{"compound": "La4AsP2Se", "space_group": "P2/m, monoclinic", "method": "DFT-LDA", "density of electronic states g(E) within roughly 0.2 eV on either side of the Fermi level [states/eV per atom]": 0.265}
{"compound": "Mn7Ni", "space_group": "Pmmm, orthorhombic", "method": "r²SCAN", "remark": "doubtful", "net magnetization [μB per atom]": 0.3}
{"compound": "InGa2", "space_group": "I4/mmm, tetragonal", "method": "GGA-PBEsol", "remark": "doubtful", "density of electronic states g(E) within roughly 0.2 eV on either side of the Fermi level [states/eV per atom]": 0.366, "mean Fermi velocity ⟨v_F⟩ [10⁵ m/s]": 12.67}
{"compound": "Co4CuSn5", "space_group": "P4/mmm, tetragonal", "method": "HSE", "density of electronic states g(E) within roughly 0.2 eV on either side of the Fermi level [states/eV per atom]": 0.289, "spin polarisation near the Fermi level [%]": 18.22, "maximum site-projected spin moment [Bohr magnetons]": 1.380}
{"compound": "SrB2S4", "space_group": "I4/m, tetragonal", "method": "PBEsol+D3", "energy difference ΔE with respect to the R-3 phase [meV atom⁻¹]": -17.25}
{"compound": "Mg5PrLu2", "space_group": "I4/mmm, tetragonal", "method": "GGA-PBEsol", "average volume per atom [Å3/atom]": 25}
{"compound": "Cr2O3", "space_group": "Immm", "system": "spins 120° spiral", "method": "HISS", "net magnetization [μB per atom]": 0.0}
{"compound": "C2H3AuClN", "space_group": "P2_1/m, monoclinic", "method": "MS0", "theoretical minimum direct band gap [eV]": 3.801}
{"compound": "V9S8", "space_group": "P1", "method": "GGA-PBEsol", "average volume per atom [Å3/atom]": 14}
{"compound": "C4H10F4GeS2", "space_group": "P21/c", "method": "rVV10", "average volume per atom [Å3/atom]": 10, "observed": "volume 10.28 Å³/atom (120 K, diffraction)"}
{"compound": "ordered KZn0.5Cd0.5As", "space_group": "P-4m2, tetragonal", "method": "r²SCAN", "theoretical minimum direct band gap [eV]": 0.525}
{"compound": "Cs2CaSnO4", "space_group": "P-1, triclinic", "system": "P-1 atomic arrangement", "method": "r²SCAN", "remark": "doubtful", "hole effective mass m_h* harmonically averaged over directions [m0]": 2.363}
{"compound": "Na2PuCl6", "space_group": "C2/m", "method": "GGA-PBEsol", "lowest zone-center optical phonon frequency (negative if imaginary) [1/cm]": 49.21}
{"compound": "Mg6Zr3Sc5", "space_group": "Amm2", "system": "Amm2 order with 62% unlike pairs", "method": "r²SCAN", "formation energy from the elements [eV per atom]": -0.1}
{"compound": "RaHg2P2", "space_group": "P-3m1, trigonal", "method": "TM", "average volume per atom [Å3/atom]": 26}
{"compound": "Sr2IrRhZn4", "space_group": "Amm2", "system": "+3.38% shear strain between [001] and [100]", "method": "HISS", "theoretical VBM–CBM gap [eV]": 0.0}
{"compound": "Te2As2Se", "space_group": "R-3m, rhombohedral", "method": "LAK", "remark": "doubtful: it includes the strain energy of another functional's geometry", "formation energy from the elements [eV per atom]": 0.1}
{"compound": "In6O", "space_group": "R-3m, rhombohedral", "method": "GAM", "density of electronic states g(E) within roughly 0.4 eV on either side of the Fermi level [states/eV per atom]": 0.347}
{"compound": "ScY2GaN4", "space_group": "Cmmm", "system": "on the lattice of ScIn2GaN4", "method": "LAK", "average electron effective mass [m0]": 0.29}
{"compound": "MnFe", "space_group": "Cmmm, orthorhombic", "system": "ε_biax = -2.4% in the (010) plane", "method": "MEAM (force field)", "average volume per atom [Å3/atom]": 12}
{"compound": "Fe4Ni5", "space_group": "I4/mmm, tetragonal", "method": "HSE", "remark": "doubtful: it relaxed to a cell whose proportions differ from the given one's by over 8%", "formation energy from the elements [eV per atom]": -0.2}
{"compound": "C4H5BrClN3", "space_group": "P-1", "system": "+1.5% biaxial strain in the (001) plane", "method": "HSE06+D3", "theoretical VBM–CBM gap [eV]": 3.6}
{"compound": "BaCa2Ag3O6", "space_group": "C2/m", "system": "on the lattice of BaSr2Ag3O6", "method": "DFT-LDA", "density of electronic states g(E) within roughly 0.4 eV on either side of the Fermi level [states/eV per atom]": 0.184}
{"compound": "TaMo", "space_group": "Fd-3m", "method": "PET-OMat-S (machine-learned potential)", "longitudinal acoustic velocity (polycrystalline average) [km/s]": 4.745, "S-wave velocity of the polycrystalline material [km/s]": 2.155, "Debye characteristic temperature from elastic data [K]": 281.9}
{"compound": "PtCoO2 delafossite", "system": "uniaxial [0001] strain of +3%", "method": "GGA-PBEsol", "average volume per atom [Å3/atom]": 10}
{"compound": "BeO", "space_group": "P4_2/mnm, tetragonal", "system": "uniaxial [100] strain of -3%", "method": "DFT-LDA", "average electron effective mass [m0]": 0.62}
{"compound": "ordered Ga0.2Al0.8P0.8As0.2", "space_group": "R3m, rhombohedral", "method": "r²SCAN", "average volume per atom [Å3/atom]": 21}
{"compound": "KrF2", "space_group": "P4_2/mnm, tetragonal", "system": "at p = 4 GPa", "method": "HSEsol+SOC", "theoretical VBM–CBM gap [eV]": 4.5}
{"compound": "Fe8Co4PbGe3", "space_group": "P-43m, cubic", "method": "SevenNet-l3i5 (machine-learned potential)", "lowest zone-center optical phonon frequency (negative if imaginary) [1/cm]": 67.12}
{"compound": "PdAu5Ga2Bi2", "space_group": "P3m1, trigonal", "method": "GGA-PBEsol", "remark": "doubtful", "density ρ [g cm⁻³]": 13.08, "average nearest-neighbor distance ⟨d_NN⟩ [Å]": 2.741, "length of lattice vector a [Å]": 4.522, "length of lattice vector c [Å]": 11.82, "mean Pd-site bond distance (CN = 7) [Å]": 2.780}
{"compound": "CoSnAl2", "space_group": "Cmcm", "system": "on the lattice of CoGaAl2", "method": "r²SCAN", "Debye characteristic temperature from elastic data [K]": 418.3}
{"compound": "Mg2CdZnS4", "space_group": "P3m1", "system": "P3m1 order with 10% unlike pairs", "method": "PET-OMAD-S (machine-learned potential)", "formation energy from the elements [eV per atom]": -1.1}